Computed values

- Al4 S2 Si1 Sn1 (I-4, #82): DFT (LDA) direction-averaged hole mass mh (harmonic mean) 0.366 m_0, Hill shear modulus 32.14 GPa, Young's modulus (Voigt–Reuss–Hill average) 82.59 GPa, C11 89.88 GPa, C12 54.14 GPa
- CaScCu2Al2 (P-3m1): DFT-r2SCAN density ρ 3.840 g/cm³, average nearest-neighbor distance ⟨dNN⟩ 2.705 Å, lattice constant a 4.366 Å, c lattice constant 6.970 Å, mean distance between the aluminum site and the 10 closest atoms 2.874 Å
- intermetallic ZrAgAl2 (P4/mmm, #123): DFT-PBEsol volume per atom 17.3 A^3/atom
- ZrSnO4 (Cmmm): MACE-MPA-0 (machine-learned potential) volume per atom 13.0 A^3/atom
- hcp metallic silver: DFT-PBEsol (remark: without LO-TO splitting) maximum zone-center phonon frequency (no LO-TO splitting) 178 cm^-1
- Cu3Au-type Ni3In, +2% uniaxial deformation along [110]: DFT-PBEsol net magnetization 0.17 μB/atom
- K3 Sb1 Te3 (R3m, #160): DFT-r2SCAN (remark: doubtful) direction-averaged optical dielectric constant 5.046, n_avg (long-wavelength limit, mean over directions) 2.246
- monoclinic nitrogen(IV) oxide (P21/c, #14), under an applied pressure of 6 GPa: PET-MAD-S 1.6+D3(BJ) (machine-learned potential) volume per atom 10.0 A^3/atom; vs measured: NO2 (P21/c) at ambient pressure: volume = 13.54 Å³/atom (228 K, diffraction)
- calcium bismuth oxide CaBiO3 (R3, #146), under an applied pressure of 5 GPa: DFT-r2SCAN volume per atom 14.1 A^3/atom
- calcium copper carbide CaCuC2 (Amm2, #38): DFT-r2SCAN volume per atom 13.1 A^3/atom
- AgInS2 (R-3m): PET-OMAD-S (machine-learned potential) volume per atom 19.1 A^3/atom; vs measured: volume = 19.76 Å³/atom (diffraction)
- lanthanum copper gold germanide La4CuAu2Ge (Pmm2, #25): MACE-MPA-0 (machine-learned potential) formation energy per atom -0.65 eV per atom